In replacing Ge (In_Ge) in trigonal Sr3Ga3Ge2TaO14 in P321 (1 out of 4) was studied in TM, where its net magnetic moment of the simulation cell (spin only) equals 1 μB and its largest single-site spin moment (m_max) equals 0.266 μB.

Within M08-SO, Sb substituting for S in Rb2Zn3S4 in Ibam (1 in 16) is found to have a calculated E_LUMO − E_HOMO of 3.601 eV, a net magnetic moment of the simulation cell (spin only) of 1 μB and a largest single-site spin moment (m_max) of 0.496 μB.

A (001)-cut slab of HfVO4 (thickness ≈ 10 Å, indexed as {110} in the underlying tetragonal cell) was studied in mBEEF, where its net magnetic moment μ equals 0.17 μB/atom.

The neutral P vacancy (V_P) in rhombohedral Na2Li2SrP2 in R-3m (49-atom cell, chemical potentials of the pure elements) was studied in r2SCAN, where its formation enthalpy equals 4.17 eV.

Within PBEsol, the (10-10) surface of HfTiGe in P-62m (6.1 Å film) is found to have a D(E) averaged from about 0.2 eV below to about 0.2 eV above E_F of 1.508 states/eV per atom.

Within r2SCAN, As replacing O (As_O) in ilmenite cadmium metastannate in R-3 (1 out of 24) is found to have a lattice parameter along the a axis of 5.581 angstrom, a lattice parameter c of 15.24 angstrom, an average distance from the impurity site to the 3 nearest atoms of 2.342 angstrom and a per-atom volume change ΔV/V_0 of 4.984 %.

D024 ZrPt3(0001) (film 20.8 angstroms in thickness) was studied in PBEsol, where its D(E) averaged from about 0.2 eV below to about 0.2 eV above E_F equals 0.329 states/eV per atom.

A neutral P-on-Ga antisite (site 6 of 8) in Ga4PAs3 in P3m1 (48-atom cell) was studied in r2SCAN+D3(BJ), where its net magnetic moment of the simulation cell (spin only) equals 0.000 μB and its largest single-site spin moment (m_max) equals 0.000 μB.

Within PET-OMat-S (machine-learned potential), hexagonal MnNi3 in P63/mmc is found to have an average volume per atom of 11.3 Å³ per atom. Measurements on MnNi3 (Pm-3m) find a volume of 11.60 Å³/atom (diffraction).

Within PBEsol, tetragonal W5MoNi2 in P-4m2 is found to have a formation energy from the elements of 0.10 eV per atom.

Within PBEsol, a neutral Ca-on-Al antisite defect (Ca_Al) in tetragonal CaPt2AlGe in P4/nmm (30-atom cell, chemical potentials of the pure elements) is found to have a formation enthalpy of 1.47 eV.

The neutral Cl vacancy (V_Cl) in monoclinic Ba4As2ClI in P2/m (32-atom simulation cell) was studied in HSE06 (remark: doubtful: a hybrid seldom loses a moment, so this one has probably kept a false state from its start), where its calculated largest spacing between adjacent energy levels near the Fermi level equals 1.330 eV, its calculated E_LUMO − E_HOMO equals 0.000 eV, its net magnetic moment of the simulation cell (spin only) equals 0.000 μB and its largest single-site spin moment (m_max) equals 0.000 μB.

orthorhombic strontium yttrate in Cmcm was studied in MACE-MPA-0+D3(BJ) (machine-learned potential), where its incompressibility equals 124 GPa.

Within PBEsol, orthorhombic barium zinc oxide(100) in Pnma (film 6.0 angstroms in thickness) is found to have an IP of 3.32 eV.

Within PBEsol, P substituting for Te (site 2 of 2) in Cu2CdSnSeTe3 in Cm (8.33% P) is found to have a D(E) averaged from about 0.4 eV below to about 0.4 eV above E_F of 0.276 states/eV per atom.

The neutral La vacancy (V_La) in rhombohedral CaLa2CoO6 in R-3 (30-atom simulation cell) was studied in HISS, where its net magnetic moment of the simulation cell (spin only) equals 6 μB and its largest single-site spin moment (m_max) equals 2.158 μB.

Within HISS, I replacing S (I_S) (4-fold site) in orthorhombic BaCo2S3 in Cmcm (1 out of 12) (remark: doubtful: the cells may be in different spin or electronic states, so their differences needn't come from the stated change) is found to have a net magnetic moment of the simulation cell (spin only) of 17 μB and a largest single-site spin moment (m_max) of 2.445 μB.

A sheet of VMn3Te8 in R-3m (2 layers) was studied in HISS, where its net magnetic moment μ equals 0.87 μB/atom.

Within HSE06, Cd substituting for In (site 1 of 5) in Cu11In9 in P2/m (1 in 18) is found to have an energy of substitution of -0.07 eV.

Within HSE06, Hg replacing Zn (Hg_Zn) (12-fold site) in tetragonal BaZn6Si2 in P4/mmm (1 out of 24) is found to have an energy of substitution of -0.11 eV.

The neutral Pt vacancy (V_Pt) in triclinic Sr2CaPt6PdB2 in P-1 (36-atom cell, chemical potentials of the pure elements) was studied in PBEsol, where its formation enthalpy equals 2.43 eV.

Within SG4, neutral H in an interstitial position (H_i) in monoclinic CdZn7SeTe7 in Pm (32-atom cell, chemical potentials of the pure elements) (remark: doubtful: it includes the strain energy of another functional's geometry) is found to have a formation enthalpy of 1.83 eV.

Within HSE06, rhombohedral FePtPdNi in R3m is found to have a D(E) averaged from about 0.2 eV below to about 0.2 eV above E_F of 0.390 states/eV per atom, a spin polarization ratio near the Fermi energy of -38.99 % and a largest single-site spin moment (m_max) of 3.399 μB.

hexagonal Mg5Bi in P-62m was studied in rMS-RPBEl (remark: doubtful: it includes the strain energy of another functional's geometry), where its formation energy from the elements equals -0.05 eV per atom.

Within PBEsol, monoclinic La3PdZn(100) in C2/m (film 8.2 angstroms in thickness) is found to have a work function of 2.73 eV.

Au replacing Ga (Au_Ga) in tetragonal Ga2S2Te in I41md (1 out of 12) was studied in LDA (remark: doubtful: it includes the strain energy of another functional's geometry), where its energy of substitution equals 2.83 eV.

Within PBEsol, Nb replacing vanadium (Nb_V) (site 1 of 4) in trigonal TiV8Mo3 in P3m1 (1 out of 24) is found to have an energy of substitution of 0.60 eV.

monoclinic HfZrCoSi2 in C2/m was studied in r2SCAN, where its average distance d_avg from Co to the 4 nearest atoms equals 2.298 angstrom.

Within r2SCAN, delta-strontium metasilicate is found to have a formation energy from the elements of -3.29 eV per atom. Measurements on SrSiO3 (C2/c) find a formation enthalpy of -371.2 kcal/mol (single crystal, 298 K).

trigonal Hf2ZrSeTe5 in P3m1 was studied in HSE06+D3(BJ), where its D(E) averaged from about 0.4 eV below to about 0.4 eV above E_F equals 0.183 states/eV per atom.

orthorhombic YSc2Hf3Ir6 in Immm was studied in PBEsol, where its D(E) averaged from about 0.4 eV below to about 0.4 eV above E_F equals 0.588 states/eV per atom, its arithmetic mean of the Voigt and Reuss shear moduli equals 61.25 GPa, its VRH Young's modulus equals 166.1 GPa, its frequency of the highest optical mode at Γ in the computed cell equals 265.9 cm⁻¹, its mixing enthalpy with respect to I4/mmm ScHfIr2 and I4/mmm YHfIr2 equals 4.883 meV/atom and its polycrystalline Poisson's ratio ν (Hill average) equals 0.356.

CrRh3 in I4/mmm was studied in TASK, where its calculated electronic band gap equals 0.00 eV.